crystal & symmetry & case & method & result & lab value \\
\hline
B20 RhSi & P213 & - & r²SCAN & volume 12.9 Å³/atom & RhSi (P21/c): volume 13.04 Å³/atom (diffraction) \\
cuprite Cu2O & - & - & GGA-PBEsol & volume 12.5 Å³/atom & volume 12.96 Å³/atom (diffraction) \\
Cs2GeP2 & Ibam & (100) biaxial strain, ε = -3.6% & PET-MAD-S 1.6 (machine-learned potential) & volume 32.9 Å³/atom & - \\
TiTaB2 & Amm2 & - & HSE06 & energy of formation -0.97 eV/atom & - \\
Al3As2Sb & Imm2 & (010) biaxial strain, ε = +3% & PET-OMat-S (machine-learned potential) & mean lattice thermal conductivity at 300 K 30.24 W/(m K); mean lattice thermal conductivity at 300 K with a single isotope of each element 30.76 W/(m K) & - \\
AlB5Sb5As & Pm & - & r²SCAN & energy of formation 0.23 eV/atom & - \\
Hf2ZrSnSe8 & P3m1 & - & r2SCAN+D3(BJ) & lattice constant a 3.778 Å; lattice constant c 24.84 Å; density 6.483 g/cm³; mean distance to the nearest neighbour 2.683 Å & - \\
CsAuCl6 & R-3 & - & GGA-PBEsol & lowest optical phonon at the zone centre (negative if imaginary) 38.24 cm⁻¹ & - \\